Simulation summary

r2SCAN run on NaLuVO₄ (Pbcm, no. 57) finished: magnetic moment = 0.00 μB/atom
HSE06 run on La2NiZnO6 (R-3), +1.5% uniaxial strain along [0001] finished: calculated band gap = 2.29 eV
PET-OMAD-S (machine-learned potential) run on Mg4ZrSnSi2N8 (P1) finished: volume = 12.2 Å³/atom
r2SCAN run on orthorhombic silicon(IV) sulfide, P = 4 GPa finished: electron effective mass = 0.59 m_e
rev-vdW-DF2 run on Ge₂Si (Imma, no. 74) finished: volume = 22.7 Å³/atom
PET-OMAD-S+D3(BJ) (machine-learned potential) run on wurtzite copper monochloride (P6₃mc, no. 186), under uniaxial strain of -1.6% in the [11̄00] direction finished: volume = 17.8 Å³/atom [observed: unstrained CuCl (P63mc): volume 21.25 Å³/atom (diffraction)]
r2SCAN run on Ag₃Cu₃Sn₂ (P6̄m2, no. 187), under uniaxial strain of -2.4% in the [11̄00] direction finished: calculated band gap = 0.00 eV
LDA run on In₂GaAlO₆ (P6̄m2, no. 187) finished: electron effective mass = 0.24 m_e
PBEsol run on PtPdSi₂ (Pm, no. 6) finished: formation energy = -0.69 eV/atom
PW91 run on Ti₂Ag (I4/mmm, no. 139), +3% [110] uniaxial strain, lateral dimensions fixed finished: density of states within about 0.2 eV of the Fermi level = 0.703 states/eV per atom, mean Fermi velocity = 3.365 10⁵ m/s
PBEsol run on zinc-blende niobium(III) nitride finished: density of states within about 0.2 eV of the Fermi level = 0.657 states/eV per atom, mean Fermi velocity = 3.890 10⁵ m/s, energy relative to the rocksalt structure = 332.9 meV/atom
LDA run on VNbS4 (P-6m2) finished: magnetic moment = 0.06 μB/atom
r2SCAN run on ordered Sc₀.₇₅In₀.₂₅N (C2/m, no. 12) finished: lattice constant a = 10.17 Å, lattice constant b = 4.538 Å, lattice constant c = 9.066 Å, density = 5.422 g/cm³, mean distance to the nearest neighbour = 2.238 Å, β of the conventional cell = 116.4 °
PBE run on BeCu₃O₄ (Cm, no. 8) finished: formation energy = -0.96 eV/atom
PBE run on HfNiSi (F-43m), at 16 GPa (remark: doubtful) finished: static dielectric constant = 23.2
rigid-ion Morse (force field) run on Ca₄ZnO₅ (I4/mmm, no. 139) finished: volume = 12.9 Å³/atom
MEAM (force field) run on MnFeNi₂ (I4̄m2, no. 119) finished: shear modulus (Hill average) = 60.95 GPa, Young's modulus (Hill average) = 163.1 GPa, elastic constant C11 = 220.3 GPa, elastic constant C12 = 152.3 GPa, elastic constant C13 = 134.0 GPa, elastic constant C33 = 225.4 GPa
LDA run on Sc₈AlInN₁₀ (P2/m, no. 10), (001) plane strained biaxially by +4.5% (remark: doubtful) finished: energy relative to the unstrained cell = 63.33 meV/atom
PBE run on tungstia (Pm3̄m, no. 221), (001) plane strained biaxially by +3% (remark: without LO-TO splitting) finished: highest zone-center phonon = 536 cm-1
PBE run on TaNbP2 (P-6m2) finished: formation energy = -0.60 eV/atom
PBE run on TaZn₂ (Fd3̄m, no. 227), under uniaxial strain of +1% in the [111] direction finished: volume = 15.0 Å³/atom
r2SCAN run on tetragonal SrHfO3 (I4/mcm), at 2.5 GPa finished: lattice constant a = 5.701 Å, lattice constant c = 8.240 Å, density = 7.790 g/cm³, mean distance to the nearest neighbour = 2.168 Å, mean distance from the Hf site to its 6 nearest neighbours = 2.060 Å [observed: SrHfO3 (orthorhombic perovskite, Pnma) at ambient pressure: density 7.6 g/cm³]
PBE run on NaSrIn₃P₄ (P4̄3m, no. 215) (remark: doubtful: the gap is so narrow that the bands may be inverted) finished: hole mass (harmonic mean over directions) = 0.153 m_e
r²SCAN+rVV10 run on ordered GeS₀.₅Se₀.₅ (P1, no. 1) finished: volume = 22.5 Å³/atom